Compound	Space group	System	Method	Result	experiment
MnGe4Te5	Pmn21	-	r²SCAN	largest atomic moment 4.18 μB; magnetisation 0.00 T; lead of parallel spins over the best other order -365 meV per magnetic atom	-
rock-salt NaF	Fm-3m	ion: Na, by: vacancy, directions: 1	r2SCAN (on a learned potential's structures, which DFT didn't relax again where its forces were small, with any size correction from that potential's own relaxations)	migration barrier for Na by vacancies 0.83 eV	-
Y2Te2Se	R-3m	-	r2SCAN+rVV10	volume 31.9 Å³/atom	-
TiRe2Si	Fm-3m	-	PBE	volume 14.2 Å³/atom	-
Mn2NiBi2	P63mc	-	r²SCAN	density 9.23 g/cm³; energy above competing phases 49 meV/atom; cohesive energy 3.22 eV/atom; states at Fermi level 0.27 per eV per atom	-
Ni3FeS4	P-3m1	-	r²SCAN	density 5.24 g/cm³; energy above competing phases 26 meV/atom; cohesive energy 4.28 eV/atom; states at Fermi level 0.20 per eV per atom	-
Ca16Pd3SnO24	R-3	-	r²SCAN	magnetic moment 0.00 μB/atom	-
LaBC5	Amm2	-	r²SCAN	density 4.52 g/cm³; energy above competing phases 34 meV/atom; cohesive energy 7.12 eV/atom; states at Fermi level 0.11 per eV per atom	-
Sr2NI	R-3m	-	PBE	density 4.79 g/cm³; cohesive energy 3.54 eV/atom	-
CsCu2F7	Cmmm	-	r²SCAN	formation energy -1.98 eV/atom	-
Ba2SrBN3	P4mm	compare: mixture	BEEF-vdW	formation energy in BEEF-vdW -0.870 eV per atom; spread of the formation energy over BEEF-vdW's ensemble 0.245 eV per atom; energy in BEEF-vdW above the mixture of its competing phases 28 meV per atom; spread of the energy above the mixture of its competing phases 3 meV per atom; share of the ensemble in which it lies below the mixture of its competing phases 0.0 %	-
BaCu2Se2	I4/mcm	-	HSE06	calculated band gap 1.24 eV	BaCu2Se2 (Pnma): optical gap = 1.8 eV (roughly, at room temperature, by optical transmission and diffuse reflectance, on a polycrystal)
AgSr2CuO4	P4/mmm	-	r²SCAN	volume 14.0 Å³/atom	-
CsCo2S2	I4/mmm	double counting: fixed, kelvin: 600	PBEsol+DMFT at 600 K with a fixed double counting, paramagnetic	paramagnet's gap by DMFT 0.0 eV; mass enhancement by DMFT 3.3; electronic heat capacity coefficient γ by DMFT, per formula unit 56.5 mJ/(mol K²); paramagnet's largest lasting local moment along one axis by DMFT 1.4 μB; largest instantaneous local moment along one axis by DMFT 1.87 μB	-
Ra2TiTcO6	Fm-3m	-	r2SCAN+U	volume 13.5 Å³/atom	-
Fe2CrSe4	P-1	-	r²SCAN	calculated band gap 0.06 eV	-